DFT results

crystal	symmetry	case	method	remark	result	expt.
Al$_{2}$RhIr	P4/mmm, #123	1/1 SL	PET-OMat-S (machine-learned potential)	-	E$_{form}$ -1.02 eV per atom	-
TiRhRuTa	P4mm, #99	-	SCAN	-	electronic density of states near the Fermi level (within about 0.2 eV) 0.750 states/eV per atom; average band velocity magnitude at E$_{F}$ 3.929 10⁵ m/s	-
InBP$_{2}$	P-4m2, #115	-	HSE06 hybrid DFT	-	calculated band-gap energy 0.79 eV	-
GaInScN$_{3}$	P3m1, #156	-	DFT (PBEsol)	-	elastic stiffness constant C$_{13}$ 101.0 GPa; elastic stiffness constant C$_{33}$ 398.6 GPa; elastic stiffness constant C$_{44}$ 94.87 GPa; VRH Poisson's ratio 0.278; aggregate compressional wave velocity V$_{P}$ 7.119 km s⁻¹; aggregate shear-wave velocity V$_{S}$ 3.948 km s⁻¹	-
half-Heusler NiScSb	F-43m, #216	-	vdW-DF-cx	-	atomic volume 18.6 A^3/atom	-
ordered K$_{2}$Se$_{0.5}$S$_{0.5}$	P4/mmm, #123	-	PET-OMAD-S (machine-learned potential)	-	Hill shear modulus 9.60 GPa; VRH Young's modulus 24.47 GPa; highest Γ-point phonon frequency of the simulation cell 164.8 1/cm; formation energy referenced to the Fm-3m phases of K$_{2}$S and K$_{2}$Se 2.447 meV per atom; VRH Poisson's ratio 0.274; aggregate compressional wave velocity V$_{P}$ 3.810 km s⁻¹	-
Al$_{2}$GaScN$_{4}$	I-4, #82	-	DFT (PBEsol)	-	softest optical mode frequency at q = 0 (negative if unstable) 226.7 1/cm; mean electronic dielectric constant ε$_{∞}$ 5.705; average lattice thermal conductivity at 300 K 46.93 W m⁻¹ K⁻¹; κ$_{L}$ perpendicular to c at 300 K 48.43 W m⁻¹ K⁻¹; c-axis component of the lattice thermal conductivity tensor at 300 K 43.92 W m⁻¹ K⁻¹; isotropic average of the lattice thermal conductivity tensor at 300 K in the absence of isotopic disorder 47.97 W m⁻¹ K⁻¹	-
VTaN	P3m1, #156	-	DFT (PBEsol)	without LO-TO splitting	highest phonon wavenumber at q = 0 (without LO–TO splitting) 590 1/cm	-
InBN$_{2}$	P-4m2, #115	ε$_{biax}$ = +1% in the (001) plane	DFT (PBEsol)	-	elastic stiffness constant C$_{33}$ 405.5 GPa; elastic stiffness constant C$_{44}$ 118.2 GPa; E$_{strain}$ 1.985 meV per atom; mean in-plane normal stress in the tension-positive convention 3.432 GPa; VRH Poisson's ratio 0.273; aggregate compressional wave velocity V$_{P}$ 7.499 km s⁻¹	-
Sc2Al	P63/mmc	-	r2SCAN meta-GGA	-	calculated band-gap energy 0.00 eV	-
Mg$_{3}$S$_{2}$	R32, #155	-	DFT (PBEsol)	-	electronic density of states near the Fermi level (within about 0.2 eV) 0.438 states/eV per atom	-
rutile stannic oxide	P4$_{2}$/mnm, #136	-	DFT (PBEsol)	-	ρ 6.844 g/cm3; avg. NN distance r$_{NN}$ 2.067 angstrom; unit-cell edge length a 4.771 angstrom; lattice parameter c 3.213 angstrom; average distance from the Sn site to its 6 nearest neighbors 2.070 angstrom	density = 7 g/cm³ (tetragonal), a = 4.736, c = 3.187 Å (diffraction)
ordered Sc$_{0.5}$In$_{0.5}$N	P3m1, #156	ε$_{biax}$ = -3% in the (0001) plane	PET-MAD-S 1.6 (machine-learned potential)	-	E$_{strain}$ 17.36 meV per atom; mean in-plane normal stress in the tension-positive convention -6.553 GPa	-
rhombohedral NiLaO$_{3}$	-	-	MACE-MPA-0 (machine-learned potential)	-	atomic volume 11.9 A^3/atom	volume = 11.25 Å³/atom (diffraction)
TiW$_{7}$	Pm-3, #200	-	DFT (PBEsol)	doubtful	electronic density of states near the Fermi level (within about 0.2 eV) 0.746 states/eV per atom	-
ferroelectric LiTaO3	R3c	-	PET-OMAD-S (machine-learned potential)	-	Hill shear modulus 89.33 GPa; VRH Young's modulus 217.4 GPa; elastic stiffness constant C$_{11}$ 229.5 GPa; elastic stiffness constant C$_{12}$ 51.26 GPa; elastic stiffness constant C$_{13}$ 83.38 GPa; elastic stiffness constant C$_{33}$ 266.6 GPa	shear modulus = 92.02 GPa (trigonal, 298 K, Hill average of single-crystal elastic constants), Young's modulus = 200 GPa (approximate value), C11 = 228 GPa (single crystal, 298 K, constant field), C12 = 47 GPa (trigonal, single crystal, constant electric field), C13 = 80 GPa (trigonal, single crystal, constant electric field), C33 = 275 GPa (single crystal, 298 K, constant field)
anatase titania	I4$_{1}$/amd, #141	pressure: 5 GPa	GFN1-xTB (tight binding)	-	atomic volume 9.8 A^3/atom	TiO2 (I41/amd) at ambient pressure: volume = 12.01 Å³/atom (diffraction)
Ir$_{2}$LaSi$_{2}$	I4/mmm, #139	-	r2SCAN meta-GGA	-	c-axis resistivity–mean free path product 11.59 10⁻¹⁶ Ω m²	-
NiRu$_{3}$	P-6m2, #187	-	DFT (PBEsol)	-	E$_{form}$ 0.07 eV per atom	-
rutile GeO2	P42/mnm	+1% biaxial strain in the (001) plane, other dimensions held	rigid-ion Morse (force field)	-	E$_{strain}$ 3.495 meV per atom; mean in-plane normal stress in the tension-positive convention 5.751 GPa	-
trilithium antimonide	Fm-3m, #225	+1% uniaxial strain parallel to [111]	HSE06@PBE	-	calculated band-gap energy 1.19 eV	unstrained Li3Sb (β, Fm-3m): band gap = 1.25 eV
AlInO$_{3}$	R3m, #160	ε$_{biax}$ = -1.2% in the (0001) plane	DFT (PBEsol)	-	electron band mass 0.27 m0	-
hexagonal close-packed thallium metal	-	-	PET-OMat-S (machine-learned potential)	-	atomic volume 31.5 A^3/atom	volume = 28.04 Å³/atom (5 K, diffraction)
B1 rubidium iodide	-	-	GW (G0W0@PBE)	-	calculated smallest direct gap 5.958 eV	band gap = 6.1 eV (rocksalt)